According to optB88-vdW, rock-salt vanadium(IV) carbide (under 5 GPa) has a mean density of states in a window of roughly ±0.2 eV centred on EF of 0.573 states/eV per atom and an avg. Fermi velocity vF of 4.581 10⁵ m/s.

According to revTPSS, Pb2BiTaO6 (space group P4/mmm) has a mean density of states in a window of roughly ±0.2 eV centred on EF of 0.190 states/eV per atom.

According to LDA, MnCoNi2 (space group Pmmm) ([010] axis strained uniaxially by -0.75%) has a mean density of states in a window of roughly ±0.2 eV centred on EF of 1.420 states/eV per atom, an avg. Fermi velocity vF of 1.916 10⁵ m/s, an electron spin polarization in an energy window around EF of 0.52 % and a highest spin magnetic moment among all atomic sites of 2.686 μB.

At the WC level, ordered Hf0.5Zr0.5N (space group C2/m) shows a mean density of states in a window of roughly ±0.2 eV centred on EF of 0.315 states/eV per atom.

According to rev-vdW-DF2, MnSnN2 (space group P3m1) has a mean density of states in a window of roughly ±0.2 eV centred on EF of 0.443 states/eV per atom, an avg. Fermi velocity vF of 3.188 10⁵ m/s, an electron spin polarization in an energy window around EF of -18.14 % and a highest spin magnetic moment among all atomic sites of 2.193 μB.

According to r²SCAN, hexagonal close-packed elemental ruthenium has a mean density of states in a window of roughly ±0.2 eV centred on EF of 0.731 states/eV per atom and an avg. Fermi velocity vF of 7.287 10⁵ m/s.

According to LDA, Zr2MoN3 (space group Immm) has a mean density of states in a window of roughly ±0.2 eV centred on EF of 0.421 states/eV per atom.

According to PBE+D3(BJ), stannite Cu2ZnGeTe4 ((001) biaxial strain, ε = +2.4%) (remark: doubtful) has a mean density of states in a window of roughly ±0.2 eV centred on EF of 0.116 states/eV per atom.

According to GGA-PBE, Ca2N (space group R-3m) has a mean density of states in a window of roughly ±0.2 eV centred on EF of 0.305 states/eV per atom, an avg. Fermi velocity vF of 4.565 10⁵ m/s, an unscreened plasma energy averaged over polarisation directions of 2.652 eV, a bare in-plane plasma frequency ωp,ab of 3.181 eV, an unscreened plasma frequency along c of 0.925 eV and a mean ρ0 × λ over crystal directions of 32.30 10⁻¹⁶ Ω m². Measurements on Ca2N (R-3m) find a plasma energy of 2.78 eV (Drude-Lorentz fit to reflectivity).

At the revPBE level, FePtPd (space group P3m1) (remark: not the ground state) shows a mean density of states in a window of roughly ±0.2 eV centred on EF of 0.761 states/eV per atom, an avg. Fermi velocity vF of 4.590 10⁵ m/s, an electron spin polarization in an energy window around EF of -54.30 % and a highest spin magnetic moment among all atomic sites of 3.120 μB.

According to PBE+D3, Sn5Bi3 (space group R3m) has a mean density of states in a window of roughly ±0.2 eV centred on EF of 0.499 states/eV per atom.

According to r²SCAN, ordered Ge0.5SiSn0.5C (space group P3m1) has a mean density of states in a window of roughly ±0.2 eV centred on EF of 0.116 states/eV per atom.

According to vdW-DF-cx, niobium diphosphide (space group I4/mmm) has a mean density of states in a window of roughly ±0.2 eV centred on EF of 0.395 states/eV per atom and an avg. Fermi velocity vF of 8.343 10⁵ m/s.

According to GGA-PBEsol, Cu5In4Sn (space group Cm) has a mean density of states in a window of roughly ±0.2 eV centred on EF of 0.293 states/eV per atom.

At the GGA-PBE level, Ni4AgCuSn2 (space group R-3m) (+2.25% axial strain along [0001] at fixed cross-section) shows a mean density of states in a window of roughly ±0.2 eV centred on EF of 0.597 states/eV per atom, an energy relative to the unstrained structure of 4.759 meV/atom and a uniaxial stress (+ tensile, − compressive) of 4.295 GPa.

According to AM05, Ti3NiSi4 (space group Pm) ((001) biaxial strain, ε = +2.25%) has a mean density of states in a window of roughly ±0.2 eV centred on EF of 0.501 states/eV per atom.

At the AM05 level, Hf3V2CN4 (space group R3m) (remark: doubtful) shows a mean density of states in a window of roughly ±0.2 eV centred on EF of 0.570 states/eV per atom.

According to SCAN, rock-salt titanium(III) nitride (space group Fm-3m) has a mean density of states in a window of roughly ±0.2 eV centred on EF of 0.404 states/eV per atom and an avg. Fermi velocity vF of 7.396 10⁵ m/s.

At the GGA-PBEsol level, Dy3AlN (space group Pm-3m) shows a mean density of states in a window of roughly ±0.2 eV centred on EF of 4.747 states/eV per atom, an electron spin polarization in an energy window around EF of -94.78 % and a highest spin magnetic moment among all atomic sites of 4.682 μB.

According to GGA-PBEsol, PdAg7 (space group Pmm2) has a mean density of states in a window of roughly ±0.2 eV centred on EF of 0.295 states/eV per atom.

At the GGA-PBE level, AuSn8Sb (space group C222) ((001) biaxial strain, ε = -0.75%) shows a mean density of states in a window of roughly ±0.2 eV centred on EF of 0.504 states/eV per atom, an energy relative to the unstrained structure of 0.631 meV/atom and a mean in-plane stress (negative in compression) of -0.468 GPa.

According to GGA-PBE, AuNi4In3 (space group P-6m2) has a mean density of states in a window of roughly ±0.2 eV centred on EF of 0.977 states/eV per atom, an electron spin polarization in an energy window around EF of -52.92 % and a highest spin magnetic moment among all atomic sites of 0.629 μB.

At the GGA-PBE level, Nb2WMo2 (space group I4/mmm) ([100] axis strained uniaxially by -1.5%) shows a mean density of states in a window of roughly ±0.2 eV centred on EF of 0.536 states/eV per atom, an energy relative to the unstrained structure of 4.020 meV/atom and a uniaxial stress (+ tensile, − compressive) of -5.133 GPa.

At the MS2 level, ordered Si0.5Ge0.5 (space group P63/mmc) shows a mean density of states in a window of roughly ±0.2 eV centred on EF of 0.359 states/eV per atom and an avg. Fermi velocity vF of 11.52 10⁵ m/s.

At the PW91 level, FeNi (space group R-3m) shows a mean density of states in a window of roughly ±0.2 eV centred on EF of 0.819 states/eV per atom, an avg. Fermi velocity vF of 3.724 10⁵ m/s, an electron spin polarization in an energy window around EF of -59.30 % and a highest spin magnetic moment among all atomic sites of 2.543 μB. When Fe0.5Ni0.5 (alloy, Fm-3m) is measured, the ordered moment is 2.54 μB (single crystal, for Fe, 300 K, disordered, neutron scattering).

According to GGA-PBE, rock-salt scandium(III) nitride (under 10 GPa) has a mean density of states in a window of roughly ±0.2 eV centred on EF of 0.025 states/eV per atom.

At the WC level, PtFe3 (space group P4/mmm) (lattice parameters set to MnFe3 values) shows a mean density of states in a window of roughly ±0.2 eV centred on EF of 1.272 states/eV per atom, an avg. Fermi velocity vF of 2.474 10⁵ m/s, an electron spin polarization in an energy window around EF of -12.58 % and a highest spin magnetic moment among all atomic sites of 2.075 μB. When unstrained PtFe3 (Pm-3m) is measured, the ordered moment is 2.7 μB (for Fe).

According to LDA, K2CoNiF6 (space group P4/mmm) (remark: doubtful: a missing or small moment may come from starting with too little spin, or none) has a mean density of states in a window of roughly ±0.2 eV centred on EF of 0.674 states/eV per atom.

According to PBE+U, Cd2OSe (space group R-3m) has a mean density of states in a window of roughly ±0.2 eV centred on EF of 0.158 states/eV per atom and an avg. Fermi velocity vF of 3.377 10⁵ m/s.

At the LDA level, ordered CoNiAs1.5P0.5 (space group Pmm2) shows a mean density of states in a window of roughly ±0.2 eV centred on EF of 0.618 states/eV per atom.

At the GGA-PBE level, diamond-cubic germanium (space group Fd-3m) (remark: doubtful) shows a mean density of states in a window of roughly ±0.2 eV centred on EF of 0.031 states/eV per atom.

At the GGA-PBEsol level, LiGaGe (space group P63mc) ((0001) biaxial strain, ε = -1%) (remark: doubtful) shows a mean density of states in a window of roughly ±0.2 eV centred on EF of 0.071 states/eV per atom.